[MACE-MPA-0+D3(BJ) (machine-learned potential)] ilmenite-type ZnSiO3 [R-3], +2.4% uniaxial strain along [0001]: mean atomic volume = 9.3 A^3/atom; vs expt.: unstrained ZnSiO3 (C2/c): volume = 11.05 Å³/atom (diffraction)